First-principles data

Compound, Symmetry, System, Functional, Remark, Cell volume per atom [Å3/atom], expt.
rhombohedral ordered In₀.₂₅Al₀.₇₅N, "R3m, #160", -, DFT-r2SCAN, -, 11.6, -
rhombohedral Sb₂AsTe, "R3̄m, #166", -, DFT-PBEsol, -, 26.9, -
monoclinic ordered AlP₀.₂₅As₀.₂₅Sb₀.₅, "Cm, #8", -, DFT-PBEsol, -, 25.2, -
Nb2O5, Pmma, -, MACE-MPA-0 (machine-learned potential), -, 13.2, Nb2O5 (C2/c): volume 11.91 Å³/atom (diffraction)
Ca2AuO2I, R-3m, +0.75% biaxial strain in the (10-10) plane, PET-MAD-S 1.6+D3(BJ) (machine-learned potential), -, 21.3, -
monoclinic MnIrO₄, "P2/m, #10", -, rVV10, -, 11.5, -
tetragonal ordered Ga₀.₂Al₀.₈As, "I4̄m2, #119", -, DFT-HSE06, -, 22.9, -
δ′-NbN, -, -1.5% uniaxial strain parallel to [112̄0], optPBE-vdW, -, 10.7, unstrained NbN (P63/mmc): volume 10.55 Å³/atom (diffraction)
orthorhombic Sr₃NbN₃, "Cmcm, #63", -, DFT-HSE06, -, 20.0, -
HgGaC4N4S4, I-4, -, MACE-MPA-0 (machine-learned potential), doubtful: it relaxed to a cell whose proportions differ from the given one's by over 8%, 23.6, -
tetragonal CuAgHgSnTe₄, "I4̄, #82", +2.25% biaxial strain parallel to (001), SevenNet-0 (machine-learned potential), -, 33.5, -
KF5, I41/amd, -, optB88-vdW, -, 14.8, -
rhombohedral Ga₅N₂PSb₂, "R3m, #160", 2.5 GPa, DFT-r2SCAN, -, 19.0, -
monoclinic Sn₂H₂Cl₄, "P2₁/c, #14", 0.5 GPa, DFT (LDA), -, 21.5, -
trigonal SnGeS₃, "P3̄1m, #162", -, r2SCAN+rVV10, -, 22.9, SnGeS3 (P21/c): volume 24.47 Å³/atom (diffraction)
Sr2RuSe4, I4/mmm, -, MACE-MPA-0 (machine-learned potential), -, 26.9, -
orthorhombic La₄Ga₃Sn, "Pmm2, #25", -, DFT-r2SCAN, -, 29.2, -
cubic PuTl₃, "Pm3̄m, #221", -, DFT-r2SCAN, -, 27.0, -
monoclinic Rh₂MnSe₆, "C2/m, #12", -, PET-OMat-S (machine-learned potential), -, 18.9, -
rhombohedral Au₂Ag₃, "R3̄m, #166", -, EAM (force field), -, 16.8, -
orthorhombic VNb₂WSe₈, "Pmm2, #25", -, rVV10, -, 22.2, -
tetragonal Na₃NiO₂, "P4₂/mnm, #136", -, DFT-PBEsol, -, 15.3, -
monoclinic Co₂NiCu₂, "C2/m, #12", -2% uniaxial strain parallel to [010], DFT-PBEsol, -, 10.7, -
TiMoGe, Pnma, at 5 GPa, PET-OMAD-S (machine-learned potential), -, 15.0, -
trigonal Mg₃Zn₃S₄Te₂, "P3m1, #156", -, WC, -, 23.8, -
rhombohedral Ta₅C₃P₂, "R3̄m, #166", +3% uniaxial strain parallel to [0001], DFT-PBEsol, -, 12.8, -
orthorhombic LaZn₂GaAl, "Imm2, #44", +1% biaxial strain parallel to (001), DFT-PBEsol, -, 19.4, -
tetragonal TiTa₄Fe₅, "P4/mmm, #123", -1.2% biaxial strain parallel to (001), DFT-PBEsol, -, 13.4, -
orthorhombic ordered Hg₀.₄Cd₀.₆S₀.₆Se₀.₄, "Imm2, #44", -, DFT-r2SCAN, -, 27.1, -
AgBr3, R-3m, -, GFN1-xTB (tight binding), -, 31.5, -
trigonal Cs₂LiCoF₆, "P3̄m1, #164", -, MS-B86bl, -, 18.9, -
trigonal TiRuPt₂Si₅, "P3m1, #156", -1.5% uniaxial strain parallel to [0001], MACE-MPA-0 (machine-learned potential), -, 16.2, -